First-principles data

KMgCoH6 [P312] by DFT-HSE06 => calculated least direct gap 4.52 eV, calculated band gap with spin-orbit coupling 4.22 eV
SnCdSbAs [Cc] by GW (G₀W₀@HSE06) => calculated least direct gap 0.16 eV, quasiparticle weight at valence top 0.75, quasiparticle weight at conduction bottom 0.76
Tl4PbSe3 [I4/mcm] by DFT-HSE06 => calculated least direct gap 0.07 eV, calculated band gap with spin-orbit coupling 0.00 eV [experiment: Tl4PbSe3 (tetragonal, P4/ncc): band gap = 0.34 eV (single crystal, ellipsometry / UV-vis diffuse reflectance)]
ZrPr$_{3}$Rb$_{3}$S$_{8}$ [R$\bar{3}$m] by DFT-HSE06 (remark: 4f levels left out) => calculated least direct gap 2.71 eV
Eu$_{5}$O$_{10}$Se$_{2}$I$_{3}$ [C2/m] by DFT-HSE06 => calculated least direct gap 0.59 eV
Sn$_{2}$Ca$_{6}$O [P$\bar{3}$m1] by DFT-r2SCAN => calculated least direct gap 0.19 eV, calculated band gap with spin-orbit coupling 0.17 eV
KO$_{2}$ [Immm] by DFT-HSE06 => calculated least direct gap 2.31 eV
N$_{2}$H$_{20}$B$_{12}$ [Fm$\bar{3}$] by DFT-HSE06 => calculated least direct gap 7.06 eV, calculated band gap with spin-orbit coupling 7.03 eV
K$_{4}$H$_{3}$Br [P$\bar{3}$m1] by r²SCAN+rVV10 => calculated least direct gap 3.77 eV
PdSe$_{2}$Br$_{2}$ [C2/m] by DFT-HSE06 => calculated least direct gap 0.56 eV, calculated band gap with spin-orbit coupling 0.35 eV, calculated least direct gap with spin-orbit coupling 0.49 eV
Li$_{5}$Fe$_{2}$C$_{2}$O$_{14}$P$_{2}$ [P1] by DFT-HSE06 => calculated least direct gap 1.22 eV
InScCa$_{2}$O$_{5}$ [Cmc2$_{1}$] by DFT-HSE06 => calculated least direct gap 4.62 eV, calculated band gap with spin-orbit coupling 4.31 eV
AgFe(SeO3)2 [Pna21] by DFT-HSE06 => calculated least direct gap 3.08 eV
CeLa$_{3}$Rb$_{3}$S$_{8}$ [R$\bar{3}$m] by r²SCAN+rVV10 => calculated least direct gap 1.56 eV
MnRb$_{2}$I$_{4}$ [P2$_{1}$/m] by DFT-HSE06 => calculated least direct gap 4.39 eV, calculated band gap with spin-orbit coupling 4.21 eV
ZnSrSb [C2/m] by DFT-HSE06 => calculated least direct gap 0.98 eV, calculated band gap with spin-orbit coupling 0.70 eV, calculated least direct gap with spin-orbit coupling 0.94 eV
ScAgSe$_{2}$ [P$\bar{3}$m1] by DFT-HSE06 => calculated least direct gap 2.20 eV, calculated band gap with spin-orbit coupling 1.38 eV, calculated least direct gap with spin-orbit coupling 2.18 eV
double perovskite PtMgLa$_{2}$O$_{6}$ by DFT-HSE06 => calculated least direct gap 3.90 eV, calculated band gap with spin-orbit coupling 3.82 eV, calculated least direct gap with spin-orbit coupling 3.82 eV
K3GeO3(NH2) [P-1] by GW (G₀W₀@r²SCAN) => calculated least direct gap 6.25 eV, quasiparticle weight at valence top 0.78, quasiparticle weight at conduction bottom 0.86, calculated band gap with spin-orbit coupling 6.18 eV, calculated least direct gap with spin-orbit coupling 6.25 eV
SrNiTiP$_{3}$O$_{12}$ [R3] by r²SCAN+U => calculated least direct gap 0.54 eV
LiY2MoO6 [P21/c] by r²SCAN+U => calculated least direct gap 1.47 eV
ZrP2S8 [P-4n2] by DFT-HSE06 => calculated least direct gap 2.25 eV, calculated band gap with spin-orbit coupling 2.25 eV
C$_{28}$H$_{32}$Br$_{2}$CuN$_{8}$O$_{2}$ [P$\bar{1}$] by DFT-HSE06 => calculated least direct gap 3.98 eV
AuPdCs$_{5}$O$_{2}$ [P4/mmm] by DFT-HSE06 => calculated least direct gap 0.66 eV, calculated band gap with spin-orbit coupling 0.60 eV, calculated least direct gap with spin-orbit coupling 0.60 eV